Simulation summary

* triclinic RbCO2N4 in P-1, (111) slab: DFT (r2SCAN) IP 5.4 eV
* trigonal SrZn2Sb2 in P-3m1: DFT (PBEsol) magnetization M 0.0 μ_B/atom
* monoclinic Hf2Ti2C3 in C2/m: derived from the Boltzmann equation for a metal (on r2SCAN's electron-phonon coupling, with PBEsol's spin-orbit correction) phonon-limited mass resistivity at 300 K 185.5 μΩ cm g/cm³
* cubic ZrCo4Al in F-43m: r2SCAN+DMFT at 600 K with a fixed double counting relative change in resistivity for a tenfold reduction in the assumed scattering rate 75 %
* orthorhombic CaSc2O4 in Cmce: hybrid DFT (HSE06) calculated E_gap 5.0 eV
* rhombohedral SmAgO2 in R-3m, (01-12) slab: DFT (r2SCAN) (remark: 4f levels left out) IP 5.2 eV
* trigonal MgZn2N2 in P-3m1: optB86b-vdW formation energy per atom -0.3 eV atom⁻¹
* hexagonal Zr5ZnSn3 in P63/mcm: DFT (r2SCAN) formation energy per atom -0.6 eV atom⁻¹
* tetragonal La10Sn4O3 in I4/mmm: DFT (PBEsol) bulk modulus B 71 GPa
* orthorhombic LaZn3As3 in Pnma: r2SCAN+rVV10 average volume per atom 21 Å³ per atom; vs experimental value: volume 21.41 Å³/atom (296 K, diffraction)
* monoclinic Y4Ga2O9 in P21/c: DFT (r2SCAN) calculated E_gap 4.3 eV
* BaCdS2 in Pnma: r2SCAN+rVV10 density 4.95 g cm⁻³, energy relative to competing phases 13 meV/atom, cohesive energy per atom 4.05 eV atom⁻¹
* monoclinic Y4Mg3Ir2 in P2/m, (10-2) slab: DFT (r2SCAN) surface energy per unit area 0.9 J/m^2
* AlSiCN in P3m1: DFT (r2SCAN) calculated E_gap 3.9 eV
* rhombohedral CaPbTe2 in R-3m, temperature: 300, mass of: Ca, mass: 207.2: Boltzmann equation in r2SCAN, with Ca's mass set to 207.2 r2SCAN Boltzmann-transport lattice thermal conductivity κ_lat at 300 K, averaged over x, y and z, with the mass of one element artificially changed 1.77 W/m-K, lattice thermal conductivity along the most conductive direction at 300 K (BTE, r2SCAN, atomic mass of one element changed) 1.85 W/m-K, r2SCAN BTE phonon thermal conductivity κph in the direction of poorest heat conduction at 300 K, with one element assigned a different mass 1.73 W/m-K, κ_lat anisotropy ratio (max/min) at 300 K from the r2SCAN phonon BTE with mass substitution on a single element 1.07, isotopically pure average lattice thermal conductivity at 300 K (r2SCAN, BTE, one element's mass changed) 1.78 W/m-K, mean relative phonon linewidth at 300 K (BTE, r2SCAN, one element's mass changed) 3.32 %
* HgIn2GeAs4 in I-42m, (114) surface: r2SCAN+rVV10 surface energy per unit area 0.7 J/m^2
* rhombohedral Ba3O in R-3: DFT (r2SCAN) hyperbolic bandwidth 0.00 eV, chroma C* 11, color coordinate L* 61, CIE a* 0.00, CIELAB b* 11, lowest plasma energy ħω_p over all polarisations 1.51 eV
* orthorhombic Mg2ZnS3 in Cmc21: DFT (r2SCAN) formation energy per atom -1.4 eV atom⁻¹
* tetragonal ErNiSb2 in P4/nmm: DFT (r2SCAN) average volume per atom 22 Å³ per atom
* Cu2ZnSiTe2Se2 in Fmm2, (001) surface: r2SCAN+rVV10 surface energy per unit area 0.5 J/m^2
* Lu6Te2S in P21/c: DFT (r2SCAN) bulk modulus B 64 GPa
* TiCoGa in P-62m: DFT (r2SCAN) bulk modulus B 156 GPa
* trigonal Gd2SnI2 in P-3m1: r2SCAN+rVV10 κ-weighted median phonon MFP (r2SCAN, BTE, 300 K) 33.4 nm, four-phonon scattering fraction for heat-carrying modes at 300 K from the Boltzmann transport equation with r2SCAN 10.9 %
* Hf4CN3 in R-3m: DFT (r2SCAN) lowest optical phonon frequency at Γ 91 cm^-1, ω_max(Γ) without LO-TO splitting 622 cm^-1
* monoclinic Ba8Mn8O21 in Pm, gap: HSE06, wavelength: 589, thickness: 500: r2SCAN+U with independent particles and HSE06's gap, at 589 nm refractive index at 589 nm (for photon energies below the direct gap) 2.35, refractive-index anisotropy Δn at 589 nm (when below the direct energy gap) 0.099
* monoclinic Zr5N6 in C2/m: DFT (r2SCAN) superconducting gap variation over the Fermi surface (r2SCAN) 23 %, ξ_clean (r²SCAN) 39 nm, λL (clean limit, r2SCAN) 58 nm, r2SCAN-calculated λ × mean-squared phonon energy 1294 meV², r2SCAN logarithmically averaged phonon energy ħω_log 31.5 meV
* hcp Co in P63/mmc: r2SCAN, with independent particles 365 nm k value of the film 3.43, optical constant n of the film at a wavelength of 365 nm 1.72
* beta-V4As3: DFT (r2SCAN) formation energy per atom -0.6 eV atom⁻¹
* monoclinic Mg2CdSe3 in Cc: r2SCANh calculated E_gap 3.0 eV
* RbLa2CuS4 in Cmcm: DFT (r2SCAN) highest principal lattice thermal conductivity (LTC) at 300 K from an r2SCAN phonon BTE calculation 2.15 W/m-K
* orthorhombic Cu2SiS3 in Cmc21: B3LYP magnetization M 0.0 μ_B/atom
* trigonal Mg2B in P-3m1: DFT (r2SCAN) magnetization M 0.0 μ_B/atom